DFT results

[GGA-PBEsol] Mg4Se3Te (Cm, #8): formation energy from the elements = -1.10 eV atom⁻¹
[GGA-PBEsol] Al5BP6 (P3m1): formation energy from the elements = -0.40 eV atom⁻¹
[PET-OMAD-S (machine-learned potential)] HfMoN2 (P4/mmm, #123): formation energy from the elements = -1.11 eV atom⁻¹
[GGA-PBE] TiWCN (P3m1, #156): formation energy from the elements = -0.48 eV atom⁻¹
[GGA-PBE] Y2Ni3PCl (R3m): formation energy from the elements = -0.62 eV atom⁻¹
[SevenNet-0 (machine-learned potential)] YReRu2Si2 (Cmmm, #65): formation energy from the elements = -0.57 eV atom⁻¹
[LDA] TiMoTe4 (Pmn2_1, #31) (remark: doubtful: it includes the strain energy of another functional's geometry): formation energy from the elements = -0.44 eV atom⁻¹
[GGA-PBE] HfTiO4 (I-4m2): formation energy from the elements = -3.30 eV atom⁻¹; vs measured: HfTiO4 (orthorhombic alpha-PbO2 type, disordered, Pbcn): formation enthalpy = -2034 kJ/mol, or -3.513 eV/atom (powder, 298 K, oxide-melt solution calorimetry with tabulated oxide enthalpies)